Simulation summary

3R-WSe2, (0001) in-plane biaxial strain of +1% | GFN1-xTB (tight binding) (remark: doubtful: it relaxed to a cell whose proportions differ from the given one's by over 8%) | calculated smallest direct gap 1.883 eV [experimental value: unstrained WSe2 (P63/mmc): smallest direct gap 1.62 eV (300 K, piezoreflectance)]
Ag2InSn3 in Fmm2 | GGA-PBEsol | density of states within about 0.4 eV of the Fermi level 0.399 states/eV per atom
NbCo4Al in F-43m | rMS-RPBEl | formation energy -0.21 eV per atom
KRbAu2 in P4/mmm | PET-OMAD-S (machine-learned potential) | formation energy -0.10 eV per atom
Y6C3Se2S in C2/m, at 4.5 GPa | r2SCAN+SOC | density of states within about 0.4 eV of the Fermi level 0.074 states/eV per atom
LaLuY2O6 in Pm | r²SCAN | volume 14.0 Å³ per atom
MgZn2STeSe in C2 | GGA-PBEsol | bulk modulus 56 GPa
YZn2Ga2 in I4/mmm | vdW-DF3-opt2 | density of states within about 0.2 eV of the Fermi level 0.263 states/eV per atom
Mg2VN3 in C2/c | mTASK | mean electron effective mass 1.09 electron masses
Zn3N2 in P-3m1 | optB88-vdW | density of states within about 0.2 eV of the Fermi level 0.039 states/eV per atom
Zn5S3SeTe in R3m | HSE06 | calculated band gap 1.18 eV
HfSc3Ni2 in Fmm2 | r²SCAN | volume 18.7 Å³ per atom
B4P2AsSb in Pmm2, at 20 GPa | r²SCAN | lowest optical phonon at the zone centre (negative if imaginary) 142.0 cm⁻¹ | mean lattice thermal conductivity at 300 K 289.4 W/(m K) | mean lattice thermal conductivity at 300 K with a single isotope of each element 357.8 W/(m K)
Cu2TeI2Br4 in P-1 | vdW-DF2 | volume 35.1 Å³ per atom
SrO2 in I4/mmm | r2SCAN+D3(BJ) | mean electronic relative permittivity 3.102 | long-wavelength refractive index (mean over directions) 1.761 | birefringence (extraordinary less ordinary index) 0.082
In2TlAl2Sb5 in Imm2, at 3 GPa | GGA-PBEsol (remark: without LO-TO splitting) | highest zone-center phonon frequency 327 cm⁻¹
Heusler TiFe2Sn in Fm-3m | RPA@r2SCAN | formation energy -0.29 eV per atom
CaPb2SnTe4 in P4/mmm | optB88-vdW | mean electron effective mass 0.16 electron masses
alpha-Ga2O3 in R-3c | PET-OMAD-S (machine-learned potential) | volume 9.7 Å³ per atom [experimental value: Ga2O3 (C2/m): volume 10.44 Å³/atom (273 K, diffraction)]
Na2TlInBr4 in P2/m | MACE-MPA-0 (machine-learned potential) | bulk modulus 17 GPa
Al4N3P in Cm | GAM (remark: without LO-TO splitting) | highest zone-center phonon frequency 633 cm⁻¹
La2Ag2O5 in C2/m, (100) in-plane biaxial strain of -3% | r²SCAN | volume 14.7 Å³ per atom
RhIn2 in I4/mcm | HSE03 | bulk modulus 37 GPa
MgSnAsSb in R3m | revTPSS | calculated band gap 0.18 eV
Pt2CoAl3 in P4/mmm, -0.75% uniaxial strain parallel to [110] | HSE06 | lowest optical phonon at the zone centre (negative if imaginary) 50.09 cm⁻¹
wurtzite GaN, +1.2% uniaxial strain parallel to [11-20] | GW (G0W0 from PBEsol) (remark: doubtful: the result may have an error that comes from the set-up or the analysis) | calculated band gap 2.98 eV [experimental value: unstrained GaN (wurtzite, P63mc): band gap 3.4 eV (optical)]
Na2PbHgCl6 in R3 | GGA-PBEsol | mean electronic relative permittivity 3.888 | long-wavelength refractive index (mean over directions) 1.972
TaPd2Ni in P4/mmm | GGA-PBEsol | lowest optical phonon at the zone centre (negative if imaginary) 113.0 cm⁻¹
V6Mo in R-3, (0001) biaxial strain, ε_∥ = +3%, ε_⊥ = 0 | HSE06 | density of states within about 0.2 eV of the Fermi level 1.076 states/eV per atom | energy relative to the unstrained cell 31.41 meV/atom | mean in-plane stress, positive in tension 11.63 GPa
Bi2Ti4O11 in C2/m, +2% biaxial strain in the (001) plane, other dimensions held | HSE06 (remark: without LO-TO splitting) | highest zone-center phonon frequency 894 cm⁻¹
BaSrAuP in F-43m | PET-MAD-S 1.6 (machine-learned potential) | bulk modulus 45 GPa
CaSnI4 in C2/m | r2SCAN+rVV10 | volume 40.6 Å³ per atom